Simulation summary

## InAlSb₂ (#156)
evGW0@r²SCAN results
calculated E_gap: 1.24 eV

## Zr₃S₂Se₄ (#146)
GFN1-xTB (tight binding) results
remark: doubtful: it relaxed to a cell whose proportions differ from the given one's by over 8%
calculated E_gap: 0.16 eV

## Rb2MgGeTe4 (I-42m), +0.8% biaxial strain in the (100) plane
PBEsol results
calculated E_gap: 0.70 eV

## GaAl₂N₃ (#44), +1.5% [001] uniaxial strain
GLLB-SC results
calculated E_gap: 5.06 eV
experiment: GaAl2N3 (alloy, P63mc): band gap 4.87 eV (film, optical transmittance and reflectance)

## Mn₄GaAl (#65), -3.6% (001) biaxial strain
PBEsol results
calculated E_gap: 0.00 eV

## Ta₂WMo (#216)
HSEsol results
calculated E_gap: 0.00 eV

## HfNbMo2 (Fm-3m)
MGGAC results
calculated E_gap: 0.00 eV

## Cu₂CdHfSe₂Te₂ (#42)
DD-PBE0 results
calculated E_gap: 1.38 eV